Calculations on tetragonal Mg₂La₂Sb₂N in #139 with mBEEF yield an energy of formation of -1.11 eV per atom.
With optB88-vdW, we obtain for monoclinic HfTiZr₂S₆Se₂ in #8 (remark: doubtful) a mean electron mass of 0.58 electron masses.
With r²SCAN, we obtain for orthorhombic Ca₂MgPAs in #36 a hole mass (harmonic mean over directions) of 1.101 m_e, a shear modulus (Hill average) of 33.87 GPa, a Young's modulus (Hill average) of 83.22 GPa, a Poisson's ratio (Hill average) of 0.229 and a longitudinal speed of sound in a polycrystal of 5.817 km/s.
Calculations on hexagonal Ni₆GeSi₂ in #174 with GGA-PBEsol yield a volume of 11.0 Å³ per atom.
With PET-OMat-S (machine-learned potential), we obtain for orthorhombic Sc₂Ru₄BCSi₂ in #38 a shear modulus (Hill average) of 61.92 GPa, a Young's modulus (Hill average) of 167.8 GPa, a Poisson's ratio (Hill average) of 0.355, a longitudinal speed of sound in a polycrystal of 6.249 km/s, a transverse speed of sound in a polycrystal of 2.966 km/s and an elastic Debye temperature of 417.0 K.
With r²SCAN, we obtain for monoclinic Nb₂Cu in #11 (remark: without LO-TO splitting) a top optical phonon of 231 cm⁻¹.
With GGA-PBEsol, we obtain for tetragonal copper indium telluride (CuInTe₂) in #122 (remark: without LO-TO splitting) a top optical phonon of 180 cm⁻¹.
With r²SCAN, we obtain for HfAg5 in P4/mmm (+1% biaxial strain in the (001) plane) a lattice constant a of 2.991 Å, a lattice constant c of 12.12 Å, a density of 11.00 g/cm³, a mean distance to the nearest neighbour of 2.904 Å, a shortest distance from Ag to its first shell of neighbours of 2.881 Å and a longest distance from Ag to its first shell of neighbours of 2.996 Å.
With LAK, we obtain for cubic LuCu₄In in #216 (remark: doubtful: it includes the strain energy of another functional's geometry) an energy of formation of -0.25 eV per atom.
Calculations on CdSiPAs in I212121 (on the lattice of MgSiPAs) with CAM-B3LYP yield a theoretical band gap of 4.30 eV.
Calculations on monoclinic Ac₂YTl₃Te₆ in #12 (+1% biaxial strain in the (010) plane) with GGA-PBEsol yield a lowest optical phonon at the zone centre (negative if imaginary) of 28.36 cm⁻¹.
With GGA-PBEsol, we obtain for tetragonal Sn₂Au₄SbBi in #139 a volume of 23.2 Å³ per atom.
Calculations on inverse spinel MgGa2O4 in Imma with GGA-PBEsol (remark: without LO-TO splitting) yield a top optical phonon of 707 cm⁻¹. When MgGa2O4 (alloy, Fd-3m) is measured, the highest zone-centre phonon is 744 cm⁻¹ (Raman).
With DD-r2SCANH, we obtain for orthorhombic Bi₄O₄TeS in #65 a theoretical smallest direct gap of 1.890 eV.
Calculations on GeF4 in I-43m (at 2 GPa) with MACE-MPA-0+D3(BJ) (machine-learned potential) yield a volume of 15.4 Å³ per atom. In experiments on GeF4 (I-43m) at ambient pressure, the volume is 16.50 Å³/atom (diffraction).
Calculations on CaWO4 in I41/a (+1.5% biaxial strain in the (001) plane) with PET-MAD-S 1.6 (machine-learned potential) yield an energy relative to the unstrained cell of 3.032 meV/atom and a mean in-plane stress, positive in tension of 2.404 GPa.